Computed values

Compound, Space group, System, expt., Theory, Result
PrUTe6, Amm2, -, -, r2SCAN+rVV10, energy of formation -1.0 eV/atom
KPd2P4, I4/mmm, -, -, r2SCAN, density 4.57 g/cm³; energy above competing phases 68 meV/atom; cohesive energy 3.71 eV/atom; states at Fermi level 0.37 per eV per atom
gamma-germanium nitride (210), -, -, -, r2SCAN, surface energy 2.2 J/m2
Zr3C2H, P-3m1, -, -, r2SCAN, volume 13 Å³/atom
YSb3Te6, R-3m, -, -, r2SCAN+rVV10, net moment 0.0 μB/atom
TiGeO3, I4/m, -, -, HSE06, calculated band gap 3.1 eV
Ba2GeP2, P21/c, -, -, r2SCAN, density 4.54 g/cm³; energy above competing phases -27 meV/atom; cohesive energy 4.00 eV/atom
hexagonal Ni2In, P63/mmc, compare: mixture, volume 12.97 Å³/atom (diffraction), PBEsol, volume in PBEsol 13.44 Å³ per atom; formation energy in PBEsol -0.043 eV per atom